Calculations on β-Ge3N4 [P63/m] with PBE yield a volume per atom of 13 Å^3/atom.
With LAK, we obtain for In5P2Sb3 [I-4m2] a volume per atom of 33 Å^3/atom.
Calculations on Pb4CdSeTe4 [R3m] with PBE yield a volume per atom of 33 Å^3/atom.
With MACE-MPA-0 (machine-learned potential), we obtain for Cu2ZnSnSe4 [I-42m] a volume per atom of 24 Å^3/atom. Measurements on Cu2ZnSnSe4 (I-42m) find a volume of 22.93 Å³/atom (diffraction).
Calculations on MgIn2S4 [Fd-3m] with WC yield a volume per atom of 23 Å^3/atom. When it is measured, the volume is 21.80 Å³/atom (diffraction).
Calculations on Al2Ga2NP3 [R3m] (at a pressure of 6 GPa) with MACE-MPA-0 (machine-learned potential) yield a volume per atom of 18 Å^3/atom.
Calculations on Pb4SSe3 [Imma] with SevenNet-l3i5 (machine-learned potential) yield a volume per atom of 29 Å^3/atom.
With PBE, we obtain for LiCrSi2O6 pyroxene [C2/c] (FM) a volume per atom of 11 Å^3/atom. Experiment gives LiCrSi2O6 (C2/c) a volume of 10.15 Å³/atom (335 K, diffraction).
Calculations on SnMgSeTe [R3m] with LDA yield a volume per atom of 31 Å^3/atom.
Calculations on KLaSn2Se6 [P4/mmm] with PBEsol yield a volume per atom of 29 Å^3/atom.
With PBE, we obtain for Ga4PAsSb2 [Pm] (+2.4% axial strain in the [100] direction) a volume per atom of 26 Å^3/atom.
With MACE-MPA-0 (machine-learned potential), we obtain for BaLi2S2 [P-3m1] a volume per atom of 23 Å^3/atom.
Calculations on W2SSe3 [P-3m1] (at a pressure of 1.5 GPa) with PBE+D3(BJ) yield a volume per atom of 19 Å^3/atom.
Calculations on wurtzite InAs [P63mc] with r²SCAN+D3(BJ) yield a volume per atom of 28 Å^3/atom. Experiment gives InAs (F-43m) a volume of 27.79 Å³/atom (diffraction).
With r²SCAN, we obtain for HgZn2SeTe2 [P3m1] ((0001) plane strained biaxially by -3.6%) a volume per atom of 27 Å^3/atom.
With PBEsol, we obtain for PtSe2 [Pa-3] a volume per atom of 19 Å^3/atom. Experiment gives PtSe2 (P-3m1) a volume of 20.18 Å³/atom (diffraction).
With r²SCAN, we obtain for In2AsAlN4 [I-4] a volume per atom of 14 Å^3/atom.
With PBE, we obtain for BaSrO2 [R-3m] a volume per atom of 20 Å^3/atom.
Calculations on chalcopyrite CuAlTe2 with PBE yield a volume per atom of 28 Å^3/atom.
Calculations on InNbO2Te2 [P2_1] (+1% axial strain in the [001] direction) with PET-OMat-S (machine-learned potential) yield a volume per atom of 23 Å^3/atom.
Calculations on CdZnMn4O8 [F222] (+3% biaxial strain in the (001) plane) with MACE-MPA-0 (machine-learned potential) (remark: doubtful) yield a volume per atom of 12 Å^3/atom.
With MACE-MPA-0 (machine-learned potential), we obtain for La2ScGaO6 [P2_1/c] a volume per atom of 13 Å^3/atom.
Calculations on Tl3ClBr2 [P-6m2] with PET-OMat-S (machine-learned potential) yield a volume per atom of 37 Å^3/atom.
Calculations on open-framework Si (Si24) [Cmcm] with r²SCAN yield a volume per atom of 22 Å^3/atom. Experiment gives Si (Fd-3m) a volume of 20.02 Å³/atom (298 K, diffraction).
With rev-vdW-DF2, we obtain for CdI2-type FeCl2 (C2/m before relaxation) a volume per atom of 20 Å^3/atom. As measured, FeCl2 (R-3m) has a volume of 21.91 Å³/atom (diffraction).
With LDA, we obtain for SnSe2 [Ibam] a volume per atom of 29 Å^3/atom. When SnSe2 (P-3m1) is measured, the volume is 25.73 Å³/atom (diffraction).
With r²SCAN, we obtain for Pd [Cmcm] a volume per atom of 16 Å^3/atom. Experiment gives Pd (Fm-3m) a volume of 14.75 Å³/atom (diffraction).
With SevenNet-l3i5 (machine-learned potential), we obtain for CoCuAl5 [Cm] a volume per atom of 14 Å^3/atom.
Calculations on BiRuO3 [R3c] ((0001) plane strained biaxially by -1.6%) with PBE yield a volume per atom of 12 Å^3/atom.
Calculations on MoSiC2 [P6_3mc] with PBE yield a volume per atom of 12 Å^3/atom.
With rev-vdW-DF2, we obtain for K2PbClF6 [Fm-3m] (at 1 GPa) a volume per atom of 21 Å^3/atom.
Calculations on LiFe2Tl [P6_3/mmc] with PBEsol yield a volume per atom of 15 Å^3/atom.